Calculated properties

With DFT-r2SCAN, we obtain for La3CaAu in Pm-3m, No. 221 a V/N of 41.8 Å³/atom.
With WC, we obtain for PtZn2Au in P4/mmm, No. 123 a density of states within about 0.4 eV of the Fermi energy of 0.286 states/eV per atom.
With DFT-PBEsol, we obtain for In2Ga5As7 in R3m, No. 160 an E_form of -0.26 eV per atom.
Calculations on Hf2ZrGeO8 in I-4, No. 82 with DFT-r2SCAN yield a min. optical phonon freq. at Γ (imag. as negative) of 108.7 cm^-1.
With r2SCAN+D3(BJ), we obtain for AuPSeS in P1, No. 1 a theoretical density of 6.198 g/cm³, an average nearest-neighbour interatomic distance of 2.155 Å, a lattice parameter a of 5.653 Å, a lattice constant b of 5.664 Å, a cell parameter along the c axis of 6.185 Å and an average S nearest-neighbor distance of 2.028 Å.
With DFT-r2SCAN, we obtain for In4Al2As3Sb3 in P3m1, No. 156 (lattice parameters set to In4Ga2As3Sb3 values) (remark: without LO-TO splitting) a highest phonon wavenumber at q = 0 (without LO–TO splitting) of 344 cm^-1.
With DFT-PBEsol, we obtain for Ba5Se4Te in Immm, No. 71 a V/N of 36.4 Å³/atom.
With MACE-MPA-0 (machine-learned potential), we obtain for Mg2YIr2 in I4/mmm a bulk modulus K of 97 GPa.
In the lab, unstrained AlAs (F-43m) shows a volume of 22.67 Å³/atom (diffraction). With r2SCAN-L, we obtain for NiAs-type AlAs in P63/mmc (-1.2% biaxial strain in the (0001) plane) a V/N of 17.9 Å³/atom.
Calculations on InGa3SbAs3 in Pm, No. 6 with GFN1-xTB (tight binding) yield a min. optical phonon freq. at Γ (imag. as negative) of 19.83 cm^-1.
Calculations on Mg2YAg in F-43m, No. 216 with SevenNet-l3i5 (machine-learned potential) yield a min. optical phonon freq. at Γ (imag. as negative) of 79.03 cm^-1.
Calculations on CrRh2 in Immm, No. 71 with DFT-r2SCAN (remark: not the ground state; doubtful: a missing or small moment may come from starting with too little spin, or none) yield a density of states within about 0.2 eV of the Fermi energy of 1.209 states/eV per atom.
With HISS, we obtain for Sr6Bi3IBr2 in C2/m, No. 12 a V/N of 39.2 Å³/atom.
With DFT-r2SCAN, we obtain for CdGa4P4Se in R3m (+1% uniaxial strain along [0001], other dimensions held) an average nearest-neighbour interatomic distance of 2.400 Å, a min. P–1NN distance of 2.379 Å and a first-shell P bond distance (max.) of 2.510 Å.
With DFT-PBEsol, we obtain for NaO in P42/mnm, No. 136 a median energy of optical transitions of 8.260 eV.
Calculations on RbCa3ZnPAs2 in Pmm2, No. 25 with PBEsol+D3(BJ)+U (remark: doubtful) yield a hole effective mass m_h* harmonically averaged over directions of 0.442 mₑ.
Calculations on K2YO6Br in Fm-3m, No. 225 (lattice parameters set to K2YO6I values) with r2SCAN+D3(BJ)-ATM (remark: doubtful) yield an average high-frequency dielectric constant of 3.927 and a static refractive index n(0) averaged over directions of 1.982.
Calculations on cristobalite-type PNO in I212121, No. 24 (-0.8% strain applied along the [100] axis) with DFT-r2SCAN yield a strain energy per atom of 0.267 meV per atom and a tension-positive uniaxial stress of -0.840 GPa.
Calculations on Zr2PdAl3 in R-3m, No. 166 (uniaxial strain ∥ [1-100]: +3%, transverse dimensions constant) with DFT-HSE06 yield a min. optical phonon freq. at Γ (imag. as negative) of 108.9 cm^-1.
With PET-OMat-S (machine-learned potential), we obtain for TiCuAl5 in P4/mmm, No. 123 a V/N of 16.0 Å³/atom.
With DFT-PBEsol, we obtain for Sc4PN3 in Pm-3m, No. 221 (remark: doubtful: the cell and its end members may not have kept one structure) a ScN–ScP mixing energy (Fm-3m endmembers as reference) of 355.4 meV per atom.
Calculations on MgCu2SiSe4 in Pmn21 (+2.4% uniaxial strain along [010]) with r2SCAN+D3(BJ)-ATM yield a calculated E_gap of 1.35 eV.
Calculations on In5SnBi3Te in P1, No. 1 with MACE-MPA-0+D3(BJ) (machine-learned potential) yield a G_Hill of 10.38 GPa, a VRH Young's modulus of 28.50 GPa, a highest zone-center phonon frequency of the computed cell of 180.1 cm^-1, an isotropic Poisson ratio (VRH) of 0.373, a speed of sound (longitudinal, polycrystalline) of 2.804 km/s and a transverse wave speed c_T in a polycrystalline solid of 1.262 km/s.
Calculations on TiCoAl2 in P4/mmm, No. 123 with DFT-HSE06 yield a calculated E_gap of 0.00 eV.
With MACE-MPA-0 (machine-learned potential), we obtain for L10 VIr in P4/mmm (+0.5% biaxial strain in the (100) plane) a min. optical phonon freq. at Γ (imag. as negative) of 97.33 cm^-1.
With DFT-r2SCAN, we obtain for In2GaAuO6 in P-1, No. 2 (lattice parameters set to ScIn2AuO6 values) an average high-frequency dielectric constant of 5.635 and a static refractive index n(0) averaged over directions of 2.374.
With SevenNet-l3i5 (machine-learned potential), we obtain for Ta2WReP4 in P-6m2 a bulk modulus K of 236 GPa.
With HISS, we obtain for La3RuSb in Pm-3m, No. 221 a bulk modulus K of 57 GPa.
With PBEsol+DMFT, we obtain for GaVO4 in Cmcm, No. 63 a largest long-lived d-shell local moment in the paramagnetic state of 0.030 Bohr magnetons and a maximum short-time (τ = 0) d-shell moment of 1.474 Bohr magnetons.
With DFT (LDA), we obtain for In4NPAs2 in P-42m an E_form of -0.09 eV per atom.
Calculations on NaSrAlH6 in F-43m (+1.5% shear strain between [001] and [110]) with r2SCAN+D4 yield a strain energy per atom of 0.214 meV per atom and a τ_shear of 0.413 GPa.
Calculations on Na2ZnSnSe3S in Cm, No. 8 with AM05+U yield a CBM effective mass of 0.20 mₑ.